Calculated properties

Th2CN in R-3m | r2SCAN+rVV10 | V/N 18.3 Å³ per atom
SnS in Pca2_1 | DD-RSH-CAM with spin-orbit coupling | calculated band gap E_g 1.28 eV; vs measured: SnS (orthorhombic, distorted NaCl): band gap = 1.09 eV (300 K, direct)
Zn2Be4SeS5 in P1 | a search for surface states (r2SCAN+rVV10) (remark: may differ on a face or cut of like energy) | calculated in-gap extent of unoccupied surface states below the bulk CBM 0.12 eV | calculated intrusion of filled surface bands into the bulk gap 0.00 eV | calculated total extent of surface states into the band gap 0.12 eV
Cu3MoAsSe3 in Pma2 | SCAN | volumetric mass density 5.81 g/cc
Pd4HgSb12 in Im-3 | r2SCAN+rVV10 | calculated band gap E_g 0.00 eV
Rh3Al(112) surface in I4/mmm | r²SCAN | E_surf 1.94 J/m^2
L12 Ag3Au in Pm-3m, (110) surface | r²SCAN | workfunction 4.40 eV
Ni3Pd2Si5(100) surface in P2_1/c | the study of adsorption in HSE06 (starting from r2SCAN's structures) | ΔE_ads(CO) at the HSE06 level -0.41 eV
CsLa2Y2Te5 in P6_3/mmc | r2SCAN+rVV10 | E_form -1.72 eV/atom
Zn15Sn(CN2)16 in C2 | r2SCANh | E_form -0.12 eV/atom
Zr6Ga3Ge7AsTe in Pmm2 | a learned potential, on a structure that the potential relaxed and DFT didn't | volume after relaxation with a machine-learning interatomic potential instead of DFT 18.59 Å³ per atom | MLIP formation energy (MLIP-relaxed structure, no DFT relaxation) -0.705 eV/atom | machine-learned force field energy above the hull of competing phases (MLFF-optimised geometry, not optimised by DFT) 34 meV/atom
spinel CoCr2O4 in Fd-3m | r2SCAN+U | V/N 10.4 Å³ per atom; vs measured: volume = 10.34 Å³/atom (diffraction)